Calculated properties

Cl2 F6 Fe1 in R-3, at 1.5 GPa
functional: rev-vdW-DF2
volume: 14 Å³ per atom

Fr1 Hg1 Li1 Te2 in I-4m2
functional: r2SCAN
volume: 35 Å³ per atom

SrIn2S4 (strontium indium sulfide) in I422
functional: r2SCAN
volume: 26 Å³ per atom
expt.: SrIn2S4 (Fddd): volume 25.66 Å³/atom (diffraction)

LaLiCu2Ni2 in P-3m1
functional: PBEsol
volume: 15 Å³ per atom

Be3 Mg1 Se4 in P-43m
functional: PET-OMat-S (machine-learned potential)
volume: 20 Å³ per atom

Bi1 O6 Ru2 in P-31m
functional: SevenNet-0 (machine-learned potential)
volume: 13 Å³ per atom

Rh3PtCu4 in P2/m
functional: r2SCAN
volume: 13 Å³ per atom

Au1 Ge1 Sb1 in F-43m, +3% uniaxial strain along [110]
functional: MACE-MPA-0 (machine-learned potential)
volume: 24 Å³ per atom

4H-ZnS in P63mc
functional: r2SCAN
volume: 20 Å³ per atom
expt.: volume 19.81 Å³/atom (4-layer polytype, diffraction)

Rh2 Ta1 in Cmmm, -0.75% biaxial strain in the (100) plane
functional: PBEsol
volume: 15 Å³ per atom

Fe1 Mn1 Ni3 Pd3 in C2/m
functional: PBEsol
volume: 13 Å³ per atom

O6 Pb2 Ru1 Ta1 in P4/mmm, +2% biaxial strain in the (110) plane
functional: PET-OMat-S (machine-learned potential)
volume: 14 Å³ per atom